* TiSi2O6 [C2, #5]: PBEsol (remark: without LO-TO splitting) highest optical phonon frequency at Γ 1093 cm-1
* Cd2AsCl [P3m1, #156]: PBEsol (remark: without LO-TO splitting) highest optical phonon frequency at Γ 210 cm-1
* alpha-alane (AlH3): WC (remark: without LO-TO splitting) highest optical phonon frequency at Γ 1878 cm-1
* marcasite-type RuSb2, ε_biax = -1% in the (001) plane: PET-OMat-S+D3(BJ) (machine-learned potential) (remark: without LO-TO splitting) highest optical phonon frequency at Γ 266 cm-1
* In2ScLaO6 [P-6m2]: MACE-MPA-0 (machine-learned potential) (remark: without LO-TO splitting) highest optical phonon frequency at Γ 577 cm-1
* zirconium beryllium silicide (ZrBeSi) [P63/mmc, #194], +1.5% biaxial strain parallel to (10-10), zero out-of-plane strain: CHGNet 0.3.0 (machine-learned potential) (remark: without LO-TO splitting) highest optical phonon frequency at Γ 553 cm-1
* zinc titanium oxide (ZnTiO3) [C2/m, #12]: MACE-MPA-0 (machine-learned potential) (remark: without LO-TO splitting) highest optical phonon frequency at Γ 791 cm-1
* Ba-Sr-Cd compound BaSrCd10 [P6/mmm, #191]: PET-OMAD-S (machine-learned potential) (remark: without LO-TO splitting) highest optical phonon frequency at Γ 176 cm-1
* Al2AsSb [R3m], +0.75% biaxial strain in the (0001) plane: LDA (remark: without LO-TO splitting) highest optical phonon frequency at Γ 358 cm-1
* cubic perovskite SrTaO3: PBEsol (remark: without LO-TO splitting) highest optical phonon frequency at Γ 647 cm-1
* zinc-blende AlAs: PBE+D3 (remark: without LO-TO splitting) highest optical phonon frequency at Γ 353 cm-1; vs experimental value: highest zone-centre phonon = 363 cm⁻¹ (zinc blende, Raman)
* tungsten molybdenum selenide (WMoSe4) [P-6m2, #187], +1.5% biaxial strain parallel to (0001), zero out-of-plane strain: PET-OMat-S+D3(BJ) (machine-learned potential) (remark: without LO-TO splitting) highest optical phonon frequency at Γ 342 cm-1
* lanthanum silver oxide (LaAgO2) [R-3m, #166], under uniaxial strain of +2% in the [0001] direction: LDA (remark: without LO-TO splitting) highest optical phonon frequency at Γ 584 cm-1
* orthorhombic SiSe2 [Ibam, #72], ε_biax = +1.5% in the (001) plane: PBEsol+D3 (remark: doubtful: it relaxed to a cell whose proportions differ from the given one's by over 8%; without LO-TO splitting) highest optical phonon frequency at Γ 509 cm-1; vs experimental value: unstrained SiSe2 (bulk chain structure of edge-sharing tetrahedra, Ibam): highest zone-centre phonon = 515 cm⁻¹ (Raman)
* potassium magnesium arsenide (KMgAs) [P4/nmm, #129], ε_biax = -3% in the (100) plane: PET-OMAD-S (machine-learned potential) (remark: without LO-TO splitting) highest optical phonon frequency at Γ 300 cm-1
* tantalum indium boride (TaInB4) [Pmmm, #47]: PBE (remark: without LO-TO splitting) highest optical phonon frequency at Γ 916 cm-1
* Ag-Cu-Sn compound Ag3Cu3Sn2 [Pm, #6]: PBE (remark: without LO-TO splitting) highest optical phonon frequency at Γ 182 cm-1
* tantalum niobium carbide (TaNbC2) [P-3m1, #164]: SevenNet-0 (machine-learned potential) (remark: without LO-TO splitting) highest optical phonon frequency at Γ 632 cm-1
* tungsten nitride (W4N3) [I4/mmm, #139]: PET-OMAD-S (machine-learned potential) (remark: without LO-TO splitting) highest optical phonon frequency at Γ 639 cm-1
* tetradymite-type Sb2SeTe2 [R-3m, #166], [11-20] axis strained by +3%, remaining dimensions unchanged: PET-MAD-S 1.6+D3(BJ) (machine-learned potential) (remark: without LO-TO splitting) highest optical phonon frequency at Γ 181 cm-1; vs experimental value: unstrained Sb2SeTe2 (rhombohedral tetradymite-type, R-3m): highest zone-centre phonon = 168 cm⁻¹ (300 K, polarised micro-Raman)
* WCrSb2 [P-6m2]: MACE-MPA-0 (machine-learned potential) (remark: not the ground state; doubtful: it relaxed to a cell whose proportions differ from the given one's by over 8%; without LO-TO splitting) highest optical phonon frequency at Γ 201 cm-1
* SnGeS2 [P4/mmm, #123]: PET-OMAD-S (machine-learned potential) (remark: without LO-TO splitting) highest optical phonon frequency at Γ 164 cm-1
* Na3Cd [Fm-3m]: PBEsol (remark: without LO-TO splitting) highest optical phonon frequency at Γ 145 cm-1
* rhombohedral perovskite LaAlO3, under uniaxial strain of +2.25% in the [11-20] direction: PBEsol (remark: without LO-TO splitting) highest optical phonon frequency at Γ 736 cm-1
* θ-CuGa2 [P4/mmm], -2.25% biaxial strain in the (001) plane, other dimensions held: MACE-MPA-0 (machine-learned potential) (remark: without LO-TO splitting) highest optical phonon frequency at Γ 221 cm-1
* K2CdSe2O6 [R-3m, #166], ε_biax = +1% in the (0001) plane: PBE (remark: without LO-TO splitting) highest optical phonon frequency at Γ 768 cm-1
* rubidium platinum palladium carbide (Rb4PtPdC4) [P-3m1, #164], ε_biax = +1.5% in the (0001) plane: PBEsol (remark: without LO-TO splitting) highest optical phonon frequency at Γ 1822 cm-1
* indium gallium selenide (In3GaSe4) [P3m1, #156]: PBE+D3(BJ) (remark: without LO-TO splitting) highest optical phonon frequency at Γ 257 cm-1
* barium tin hafnium oxide (BaSnHf2O6) [Amm2, #38]: MACE-MPA-0+D3(BJ) (machine-learned potential) (remark: without LO-TO splitting) highest optical phonon frequency at Γ 724 cm-1
* TaNbW2 [F-43m], at 6 GPa: PET-OMAD-S (machine-learned potential) (remark: without LO-TO splitting) highest optical phonon frequency at Γ 238 cm-1
* rock-salt ScN, ε_biax = -2.25% in the (001) plane: PBE (remark: without LO-TO splitting) highest optical phonon frequency at Γ 360 cm-1; vs experimental value: ScN (Fm-3m): highest zone-centre phonon = 340.7 cm⁻¹ (film, spectroscopic ellipsometry)
* GaAlAsSb [P3m1], +1.6% uniaxial strain along [0001]: PET-OMAD-S (machine-learned potential) (remark: without LO-TO splitting) highest optical phonon frequency at Γ 317 cm-1